Simulation summary

| crystal | symmetry | case | method | result | observed |
|---|---|---|---|---|---|
| ZnCu2SiS2Se2 | Fmm2 | - | HSE06 | unit-cell parameter a 7.564 Å; unit-cell parameter b 7.696 Å; cell parameter along the c axis 10.90 Å; density 4.633 g cm⁻³; average nearest-neighbour interatomic distance 2.257 Å; shortest Zn–neighbor distance in the first coordination shell 2.405 Å | - |
| Y2Se2Te | Immm | - | HSE06 | unit-cell parameter a 4.236 Å; unit-cell parameter b 5.638 Å; cell parameter along the c axis 13.46 Å; density 4.787 g cm⁻³; average nearest-neighbour interatomic distance 2.890 Å; average distance from Se to its 4 nearest neighbors 2.846 Å | - |
| Au2Ti | I4/mmm | - | r2SCAN | unit-cell parameter a 3.434 Å; cell parameter along the c axis 8.582 Å; density 14.50 g cm⁻³; average nearest-neighbour interatomic distance 2.809 Å | a = 3.419, c = 8.514 Å (C11b) |
| AlZn2MgCa | I-4m2 | +0.75% equibiaxial strain in (001) | r2SCAN | unit-cell parameter a 4.315 Å; cell parameter along the c axis 11.14 Å; density 3.555 g cm⁻³; average nearest-neighbour interatomic distance 2.701 Å; shortest Zn–neighbor distance in the first coordination shell 2.444 Å; distance from Zn to its farthest first-shell neighbor 2.665 Å | - |
| SrHOI | P63mc | at 3 GPa | r2SCAN | unit-cell parameter a 4.174 Å; cell parameter along the c axis 11.21 Å; density 4.547 g cm⁻³; average nearest-neighbour interatomic distance 1.851 Å; shortest O–neighbor distance in the first coordination shell 0.968 Å; distance from O to its farthest first-shell neighbor 0.968 Å | - |
| BiCuBaSe3 | P2_1/m | - | PBEsol | unit-cell parameter a 8.911 Å; unit-cell parameter b 4.155 Å; cell parameter along the c axis 9.073 Å; density 6.579 g cm⁻³; average nearest-neighbour interatomic distance 2.740 Å; β (conventional cell) 103.6 ° | - |
| zinc-blende CdSe | - | -3% equibiaxial strain in (111) | r2SCAN | unit-cell parameter a 6.074 Å; density 5.686 g cm⁻³; average nearest-neighbour interatomic distance 2.629 Å; shortest Cd–neighbor distance in the first coordination shell 2.629 Å; distance from Cd to its farthest first-shell neighbor 2.640 Å; lattice strain Δd/d0 of the (111) planes 2.735 % | unstrained CdSe (zincblende, F-43m): a = 6.052 Å (300 K), density = 5.74 g/cm³ (300 K) |
| TlRbS5 | Cm | - | r2SCAN | unit-cell parameter a 10.58 Å; unit-cell parameter b 9.031 Å; cell parameter along the c axis 4.503 Å; density 3.647 g cm⁻³; average nearest-neighbour interatomic distance 2.374 Å; β (conventional cell) 107.7 ° | - |
| Al6PdY2 | P-3m1 | - | r2SCAN | unit-cell parameter a 5.790 Å; cell parameter along the c axis 5.878 Å; density 4.341 g cm⁻³; average nearest-neighbour interatomic distance 2.682 Å | - |
| antiperovskite SnCa3O | - | -4.5% axial strain in the [111] direction | r2SCAN | unit-cell parameter a 4.771 Å; density 3.906 g cm⁻³; average nearest-neighbour interatomic distance 2.571 Å; shortest Sn–neighbor distance in the first coordination shell 3.314 Å; distance from Sn to its farthest first-shell neighbor 3.432 Å; mean transverse strain ε_trans 0.749 % | unstrained SnCa3O (cubic antiperovskite, Pm-3m): a = 4.83 Å |
| wurtsalt ZrZnN2 | P3m1 | +1.5% equibiaxial strain in (0001) | r2SCAN | unit-cell parameter a 3.330 Å; cell parameter along the c axis 5.242 Å; density 6.090 g cm⁻³; average nearest-neighbour interatomic distance 2.049 Å; shortest Zr–neighbor distance in the first coordination shell 2.146 Å; distance from Zr to its farthest first-shell neighbor 2.352 Å | - |
| AlNiPtCo2Si | I2_12_12_1 | -1.5% equibiaxial strain in (100) | r2SCAN | unit-cell parameter a 5.492 Å; unit-cell parameter b 5.394 Å; cell parameter along the c axis 10.65 Å; density 8.984 g cm⁻³; average nearest-neighbour interatomic distance 2.302 Å; shortest Al–neighbor distance in the first coordination shell 2.329 Å | - |
| LaOBr | P4/nmm | at 0.5 GPa | r2SCAN | unit-cell parameter a 4.144 Å; cell parameter along the c axis 7.526 Å; density 6.033 g cm⁻³; average nearest-neighbour interatomic distance 2.695 Å; shortest O–neighbor distance in the first coordination shell 2.394 Å; distance from O to its farthest first-shell neighbor 2.394 Å | LaOBr (PbFCl type, P4/nmm) at ambient pressure: a = 4.147, c = 7.376 Å (X-ray diffraction), density = 6.11 g/cm³ (X-ray density from lattice constants, X-ray diffraction) |
| TiZrHfSe6 | P312 | at 2 GPa | r2SCAN+D3(BJ) | unit-cell parameter a 6.345 Å; cell parameter along the c axis 5.936 Å; density 6.349 g cm⁻³; average nearest-neighbour interatomic distance 2.585 Å; shortest Ti–neighbor distance in the first coordination shell 2.566 Å; distance from Ti to its farthest first-shell neighbor 2.566 Å | - |
| CdZn3Se2Te2 | Cm | +2.4% biaxial strain in the (001) plane | HSE06 | unit-cell parameter a 16.17 Å; unit-cell parameter b 4.362 Å; cell parameter along the c axis 7.318 Å; density 5.321 g cm⁻³; average nearest-neighbour interatomic distance 2.557 Å; shortest Cd–neighbor distance in the first coordination shell 2.677 Å | - |
| BeCsBr3 | Cmc2_1 | - | HSE06 | unit-cell parameter a 7.594 Å; unit-cell parameter b 15.28 Å; cell parameter along the c axis 6.281 Å; density 3.477 g cm⁻³; average nearest-neighbour interatomic distance 2.469 Å; average distance from Cs to its 8 nearest neighbors 3.799 Å | - |
| ordered Mg0.2Zn0.8Se0.6Te0.4 | Cm | -1% equibiaxial strain in (001) | r2SCAN | unit-cell parameter a 13.69 Å; unit-cell parameter b 4.140 Å; cell parameter along the c axis 10.26 Å; density 5.067 g cm⁻³; average nearest-neighbour interatomic distance 2.496 Å; shortest Zn–neighbor distance in the first coordination shell 2.441 Å | - |
| ordered YSc0.5In0.5N2 | P4/mmm | -0.5% equibiaxial strain in (001) | r2SCAN | unit-cell parameter a 4.744 Å; cell parameter along the c axis 4.759 Å; density 6.101 g cm⁻³; average nearest-neighbour interatomic distance 2.372 Å; shortest Y–neighbor distance in the first coordination shell 2.372 Å; distance from Y to its farthest first-shell neighbor 2.380 Å | - |
| Zn2CdS3 | I-4m2 | - | r2SCAN | unit-cell parameter a 3.902 Å; cell parameter along the c axis 16.84 Å; density 4.396 g cm⁻³; average nearest-neighbour interatomic distance 2.374 Å; shortest Zn–neighbor distance in the first coordination shell 2.343 Å; distance from Zn to its farthest first-shell neighbor 2.350 Å | - |
| AlNb2C | R-3m | - | r2SCAN | unit-cell parameter a 3.116 Å; cell parameter along the c axis 21.15 Å; density 6.299 g cm⁻³; average nearest-neighbour interatomic distance 2.361 Å; shortest Nb–neighbor distance in the first coordination shell 2.174 Å; distance from Nb to its farthest first-shell neighbor 2.174 Å | AlNb2C (P63/mmc): density = 6.34 g/cm³ (polycrystal) |
| Fe2Pd3Ag | P4/mmm | - | r2SCAN | unit-cell parameter a 2.770 Å; cell parameter along the c axis 11.35 Å; density 10.28 g cm⁻³; average nearest-neighbour interatomic distance 2.658 Å; average distance from Ag to its 12 nearest neighbors 2.839 Å | - |
| AlZnCuCo | Cmm2 | - | r2SCAN | unit-cell parameter a 4.142 Å; unit-cell parameter b 4.146 Å; cell parameter along the c axis 5.636 Å; density 7.373 g cm⁻³; average nearest-neighbour interatomic distance 2.471 Å; average distance from Co to its 8 nearest neighbors 2.466 Å | - |
| InHf2C MAX phase | - | at 4 GPa | r2SCAN | unit-cell parameter a 3.285 Å; cell parameter along the c axis 14.65 Å; density 11.73 g cm⁻³; average nearest-neighbour interatomic distance 2.464 Å; shortest Hf–neighbor distance in the first coordination shell 2.253 Å; distance from Hf to its farthest first-shell neighbor 2.253 Å | InHf2C (MAX phase, P63/mmc) at ambient pressure: a = 3.3, c = 14.73 Å; InHf2C (P63/mmc) at ambient pressure: density = 11.57 g/cm³ (theoretical density from lattice parameters) |
| SiGe3 | R3m | -1.5% biaxial strain in the (0001) plane | r2SCAN | unit-cell parameter a 3.907 Å; cell parameter along the c axis 39.06 Å; density 4.747 g cm⁻³; average nearest-neighbour interatomic distance 2.401 Å; shortest Ge–neighbor distance in the first coordination shell 2.393 Å; distance from Ge to its farthest first-shell neighbor 2.454 Å | - |